formula; symmetry; system; method; theoretical smallest direct band-gap energy Eg,dir [eV]; experiment
rock-salt CsF; Fm-3m; on the r2SCAN structure; r2SCAN0; 8.57; -
tetragonal FeGa3; P4_2/mnm; on the r2SCAN structure; PBE0; 2.19; -
monoclinic In6S7; P2_1/m; -; DFT-PBE; 0.35; band gap 0.64 eV (single crystal, electrical conductivity and Hall coefficient against temperature)
rhombohedral Na2SrGeS4; R3c; on the r2SCAN structure; DD-RSH-CAM with spin-orbit coupling; 4.84; optical gap 3.8 eV (at an unstated temperature, from the absorption edge)
YbPO4; I41/amd; -; r2SCAN+D4; 0.97; -
orthorhombic Rb3Ti3O(PO4)3(P2O7); Pca2_1; -; r2SCAN+D4; 3.14; band gap 3.54 eV (orthorhombic, UV-Vis diffuse reflectance)
SrMgSnSe4; Fdd2; on the r2SCAN+rVV10 structure; HSE06 with spin-orbit coupling; 2.75; -
Li2WO3(TeO3); P21/c; -; revPBE; 3.63; -
Tl2O3; Ia-3; -; r2SCAN0; 1.23; band gap 1.4 eV (degenerate n-type)
Li2SO4·H2O; P21; -; AM05; 5.84; -
orthorhombic CsSCN; Pnma; -; vdW-DF-cx; 4.29; -
monoclinic Rb4Ge(P2S6)2; C2/c; on the r2SCAN+rVV10 structure; DD-RSH-CAM with spin-orbit coupling; 4.32; -
ZrSeS; P3m1; on the r2SCAN+rVV10 structure; hybrid DFT (HSE06); 2.05; -
orthorhombic KY(TeO3)2; Pnma; on the r2SCAN structure; HSE06 with spin-orbit coupling; 4.23; -
M'-YTaO4; P2/c; on the r2SCAN structure; HISS; 6.96; YTaO4 (C2/c): optical gap 5.0 eV (single crystal, absorption edge from Tauc plots of polarized transmittance)
Hg3Se2Br2; C2/m; on the r2SCAN+rVV10 structure; G0W0@r2SCAN; 2.83; band gap 2.22 eV (direct)